PBE run on monoclinic O4TiV (space group P21/m, #11), biaxially strained by -4.5% in the (100) plane (remark: doubtful: the cell's symmetry or starting geometry may have kept it from a lower structure) finished: a = 6.153 Å, theoretical density = 2.878 g/cc, avg. NN distance r_NN = 1.782 Å, min. V–1NN distance = 1.704 Å, distance from vanadium to the furthest atom in its first coordination sphere = 1.914 Å, (100) out-of-plane strain = 4.552 %
PBEsol run on rhombohedral C5WZr4 (space group R-3m, #166), +3% [0001] uniaxial strain finished: a = 3.226 Å, c-axis lattice parameter = 41.04 Å, theoretical density = 8.199 g/cc, avg. NN distance r_NN = 2.292 Å, min. W–1NN distance = 2.222 Å, distance from tungsten to the furthest atom in its first coordination sphere = 2.222 Å
PBEsol run on tetragonal ordered W0.5Mo0.5O3 (space group P4/mmm, #123), at p = 4 GPa finished: a = 3.779 Å, c-axis lattice parameter = 7.557 Å, theoretical density = 5.783 g/cc, avg. NN distance r_NN = 1.887 Å, min. O–1NN distance = 1.884 Å, distance from oxygen to the furthest atom in its first coordination sphere = 1.895 Å
PBEsol run on orthorhombic copper selenate (space group Cmcm, #63), +0.75% [100] uniaxial strain finished: a = 5.537 Å, unit-cell parameter b = 8.013 Å, c-axis lattice parameter = 6.465 Å, theoretical density = 4.782 g/cc, avg. NN distance r_NN = 1.721 Å, min. O–1NN distance = 1.662 Å
PBE run on tetragonal NbO8Zr3 (space group I4/mmm, #139) finished: a = 5.090 Å, c-axis lattice parameter = 10.18 Å, theoretical density = 6.231 g/cc, avg. NN distance r_NN = 2.191 Å
PBE run on orthorhombic ordered Ba0.5Ca0.5ZrO3 (space group Imm2, #44), -2.25% [100] uniaxial strain finished: a = 5.784 Å, unit-cell parameter b = 8.273 Å, c-axis lattice parameter = 5.908 Å, theoretical density = 5.354 g/cc, avg. NN distance r_NN = 2.183 Å, min. O–1NN distance = 2.080 Å
PBE run on orthorhombic ordered Ba0.5Ca0.5MgZn (space group Amm2, #38), biaxially strained by +2% in the (100) plane finished: a = 9.548 Å, unit-cell parameter b = 6.361 Å, c-axis lattice parameter = 10.75 Å, theoretical density = 3.631 g/cc, avg. NN distance r_NN = 3.058 Å, min. Mg–1NN distance = 2.888 Å
PBEsol run on tetragonal niobium phosphide (space group I41md, #109), biaxially strained by -0.75% in the (110) plane finished: a = 3.311 Å, c-axis lattice parameter = 11.22 Å, theoretical density = 6.694 g/cc, avg. NN distance r_NN = 2.504 Å, min. P–1NN distance = 2.504 Å, distance from phosphorus to the furthest atom in its first coordination sphere = 2.528 Å; vs experimental value: unstrained NbP (NbAs type, I41md): a = 3.33, c = 11.38 Å; unstrained NbP (tetragonal, I41md): density = 6.5 g/cm³ (298 K)
PBE run on monoclinic Ge3SSeTe (space group Cm, #8) finished: a = 17.67 Å, unit-cell parameter b = 4.016 Å, c-axis lattice parameter = 4.269 Å, theoretical density = 5.062 g/cc, avg. NN distance r_NN = 2.613 Å, lattice angle β of the conventional cell = 98.74 deg
PBE run on monoclinic AlGa2O6Sc (space group Cm, #8), at p = 2.5 GPa finished: a = 11.27 Å, unit-cell parameter b = 3.041 Å, c-axis lattice parameter = 6.419 Å, theoretical density = 4.829 g/cc, avg. NN distance r_NN = 1.907 Å, min. Ga–1NN distance = 1.842 Å
PBE run on PbZrO3 (space group Amm2) finished: a = 4.153 Å, unit-cell parameter b = 5.914 Å, c-axis lattice parameter = 6.067 Å, theoretical density = 7.720 g/cc, avg. NN distance r_NN = 2.104 Å, shortest Pb nearest-neighbor distance = 2.366 Å; vs experimental value: a = 4.134, b = 5.89, c = 5.897 Å (diffraction, on the paper's own axes); PbZrO3 (Pbam): density = 8.3 g/cm³
PBE run on tetragonal ordered CoGe0.5Si0.5 (space group P4/mmm, #123), at p = 8 GPa finished: a = 2.724 Å, c-axis lattice parameter = 6.040 Å, theoretical density = 8.096 g/cc, avg. NN distance r_NN = 2.403 Å, average Co-site bond length (14 nearest neighbors) = 2.610 Å
PBE run on rhombohedral Fe3GaO6 (space group R3, #146), biaxially strained by +1% in the (0001) plane finished: a = 5.097 Å, c-axis lattice parameter = 13.70 Å, theoretical density = 5.385 g/cc, avg. NN distance r_NN = 1.947 Å, min. Fe–1NN distance = 1.935 Å, distance from iron to the furthest atom in its first coordination sphere = 2.173 Å
PBE run on Si5GeP8 (space group Pm), +1.5% biaxial strain in the (010) plane finished: a = 9.752 Å, unit-cell parameter b = 3.590 Å, c-axis lattice parameter = 9.775 Å, theoretical density = 2.575 g/cc, avg. NN distance r_NN = 2.269 Å, min. Ge–1NN distance = 2.351 Å
PBE run on monoclinic GeO6Si2 (space group C2, #5) finished: a = 8.808 Å, unit-cell parameter b = 5.005 Å, c-axis lattice parameter = 5.576 Å, theoretical density = 3.038 g/cc, avg. NN distance r_NN = 1.645 Å, lattice angle β of the conventional cell = 90.68 deg
PBE run on rhombohedral ordered YSc0.5In0.5N2 (space group R3m, #160) finished: a = 3.387 Å, c-axis lattice parameter = 32.60 Å, theoretical density = 6.054 g/cc, avg. NN distance r_NN = 2.359 Å, min. Y–1NN distance = 2.395 Å, distance from yttrium to the furthest atom in its first coordination sphere = 2.438 Å
PBEsol run on hexagonal Co6Ge5SiTi (space group P6mm, #183), -0.75% [0001] uniaxial strain finished: a = 4.936 Å, c-axis lattice parameter = 7.559 Å, theoretical density = 8.253 g/cc, avg. NN distance r_NN = 2.395 Å, min. Si–1NN distance = 2.502 Å, distance from silicon to the furthest atom in its first coordination sphere = 2.539 Å
PBE+D3(BJ) run on Hf2Zr2SnS10 (space group P-3m1), +0.75% biaxial strain in the (0001) plane finished: a = 3.655 Å, c-axis lattice parameter = 28.63 Å, theoretical density = 4.908 g/cc, avg. NN distance r_NN = 2.560 Å, min. Hf–1NN distance = 2.552 Å, distance from hafnium to the furthest atom in its first coordination sphere = 2.553 Å
PBEsol run on tetragonal Se5TaV (space group I4mm, #107) finished: a = 6.570 Å, c-axis lattice parameter = 11.71 Å, theoretical density = 4.117 g/cc, avg. NN distance r_NN = 2.331 Å, min. Ta–1NN distance = 2.357 Å, distance from tantalum to the furthest atom in its first coordination sphere = 2.454 Å
PBEsol run on orthorhombic ordered Hf0.25Zr0.25Ti0.5O2 (space group C222, #21), +3.6% [001] uniaxial strain finished: a = 5.398 Å, unit-cell parameter b = 9.966 Å, c-axis lattice parameter = 5.693 Å, theoretical density = 5.351 g/cc, avg. NN distance r_NN = 1.981 Å, min. Zr–1NN distance = 2.037 Å
PBE run on HfZrVN3 (space group P3m1) (remark: doubtful) finished: a = 3.163 Å, c-axis lattice parameter = 7.546 Å, theoretical density = 9.211 g/cc, avg. NN distance r_NN = 2.188 Å
PBE+D3(BJ) run on Sn3GeSe8 (space group P2/m) finished: a = 6.556 Å, unit-cell parameter b = 3.790 Å, c-axis lattice parameter = 11.94 Å, theoretical density = 5.933 g/cc, avg. NN distance r_NN = 2.672 Å, lattice angle β of the conventional cell = 90.25 deg
PBE+D3(BJ) run on trigonal sulfur (space group P3221, #154), at p = 4.5 GPa finished: a = 3.843 Å, c-axis lattice parameter = 4.454 Å, theoretical density = 2.804 g/cc, avg. NN distance r_NN = 2.087 Å, min. S–1NN distance = 2.087 Å, distance from sulfur to the furthest atom in its first coordination sphere = 2.087 Å; vs experimental value: S (S8 molecular solid, Fddd) at ambient pressure: density = 2.07 g/cm³ (298 K)
PBE run on Mg2TiGeO6 (space group R3) finished: a = 5.063 Å, c-axis lattice parameter = 13.92 Å, theoretical density = 4.274 g/cc, avg. NN distance r_NN = 1.918 Å, min. Ge–1NN distance = 1.868 Å, distance from germanium to the furthest atom in its first coordination sphere = 2.021 Å